compound; space group; system; theory; atomic volume [Å3/atom]; experiment
TaRuCoZn; F-43m; -; PET-OMat-S (machine-learned potential); 14; -
Au2ZnGeSe4; I-42m; -; PET-OMat-S (machine-learned potential); 26; -
WRu3Cu2; P4/mmm; -; r2SCAN; 13; -
BiAuOSe; Cmme; -; r2SCAN; 20; -
AlSb; F-43m; -1% biaxial strain in the (111) plane; PBEsol+SOC; 29; unstrained AlSb (F-43m): volume = 28.86 Å³/atom (diffraction)
Ba2SrSc4O9; R-3m; -; PBEsol; 14; -
chalcopyrite zinc tin nitride; -; under biaxial strain of +1% in the (001) plane; AM05; 14; -
sphalerite zinc(II) selenide; -; at 2 GPa; LDA; 21; ZnSe (F-43m) at ambient pressure: volume = 22.55 Å³/atom (diffraction)
A15 Mo3Ge; Pm-3n; -; r2SCAN+SOC; 15; -
Ag2HgSiS4; I-42m; -; PET-OMat-S (machine-learned potential); 23; -
Ru2IrAg; Pmmm; -; optB88-vdW; 15; -
La4Cu3Ge; Pmm2; under biaxial strain of +2.4% in the (001) plane; HISS; 27; -